Simulation summary

crystal; symmetry; system; observed; method; remark; result
Cd2SCl2; P-3m1, no. 164; -; -; r2SCAN+D3(BJ); -; "lowest optical phonon at the zone centre (negative if imaginary) 64.38 cm⁻¹; mean lattice thermal conductivity at 300 K 2.466 W/(m K); lattice thermal conductivity across the c axis at 300 K 3.240 W/(m K); mean lattice thermal conductivity at 300 K with a single isotope of each element 2.480 W/(m K)"
Hf2TiGeO8; Cmm2, no. 35; -; -; HSE03; -; calculated smallest direct gap 3.499 eV
LaZr2Ir2; I4/mmm, no. 139; -; -; DFT-HSE06; -; volume 22.7 Å³/atom
MgNi2Cu3; P6/mmm; -; -; DFT-HSE06; -; calculated band gap 0.00 eV
Ti3C2N; P-3m1, no. 164; +0.8% uniaxial strain along [1-100]; -; GFN1-xTB (tight binding); without LO-TO splitting; highest zone-center phonon frequency 556 cm-1
cubic double perovskite Sr2IrNiO6; -; -; -; MACE-MPA-0 (machine-learned potential); -; highest zone-centre vibration of the computed cell 754.0 cm⁻¹
RbN3 (rubidium azide); P4/mmm, no. 123; -; -; r2SCAN+rVV10; -; calculated band gap 4.20 eV
PdAuSn; I4mm, no. 107; -; -; DFT-PBEsol; -; "density 13.13 g/cm³; mean distance to the nearest neighbour 2.787 Å; lattice constant a 3.558 Å; lattice constant c 8.438 Å; mean distance from the Pd site to its 10 nearest neighbours 2.864 Å"
GaAlBiSb; Cc, no. 9; -; -; DFT-r2SCAN; -; volume 30.6 Å³/atom
epsilon-indium monoselenide; -; +1.12% shear strain between [1-100] and [0001]; unstrained InSe (P-6m2): highest zone-centre phonon = 226 cm⁻¹ (Raman scattering); DFT (LDA); without LO-TO splitting; highest zone-center phonon frequency 231 cm-1
Cu2Ga2SSe3; C2; -; -; DFT-PBEsol; -; "transverse speed of sound in a polycrystal 2.457 km/s; elastic Debye temperature 298.3 K"
LaBiSc2O6; R3, no. 146; -; -; DFT (LDA); -; hole mass (harmonic mean over directions) 7.175 m_e
W2Ru5Ag; Amm2, no. 38; -; -; DFT-PBEsol; -; volume 14.1 Å³/atom
CaCo3SnGe; P-6m2, no. 187; on the lattice of CaRh3SnGe; -; mBEEF; doubtful; net magnetic moment 0.76 μB/atom
LiAgTa2Se6; R3, no. 146; -; -; DFT-r2SCAN; -; lowest optical phonon at the zone centre (negative if imaginary) 53.08 cm⁻¹
MoRu2Ni; P-6m2, no. 187; at 4.5 GPa; -; DFT-HSE06; -; calculated band gap 0.00 eV
Ti3WZn2; P4/mmm, no. 123; -; -; DFT-PBEsol; -; volume 15.3 Å³/atom
rock salt scandium monoselenide; -; -1% biaxial strain in the (001) plane; -; DFT (LDA); -; "density of states within about 0.2 eV of the Fermi level 0.559 states/eV per atom; mean Fermi velocity 6.912 10⁵ m/s; energy relative to the unstrained cell 3.566 meV/atom; mean in-plane stress, positive in tension -2.899 GPa"
Ti2GaGe3; Amm2, no. 38; -; -; DFT-HSE06; without LO-TO splitting; highest zone-center phonon frequency 307 cm-1
GaAlBP3; Imm2, no. 44; -; -; MACE-MPA-0 (machine-learned potential); -; "shear modulus (Hill average) 42.49 GPa; Young's modulus (Hill average) 109.7 GPa; Poisson's ratio (Hill average) 0.291; Vickers hardness (empirical estimate) 6.416 GPa; longitudinal speed of sound in a polycrystal 6.741 km/s; transverse speed of sound in a polycrystal 3.660 km/s"
Ag4Sn2S2Te3Se; P1, no. 1; -; -; PET-OMat-S (machine-learned potential); -; formation energy -0.18 eV/atom
Cs3RbS2; P-4m2, no. 115; at 0.5 GPa; -; LAK; -; volume 43.1 Å³/atom
AuAg2; C2/m; -; -; LDA (VWN); -; density of states within about 0.4 eV of the Fermi level 0.256 states/eV per atom
BaAg2Si2; I4/mmm, no. 139; -; -; rev-vdW-DF2; -; formation energy -0.26 eV/atom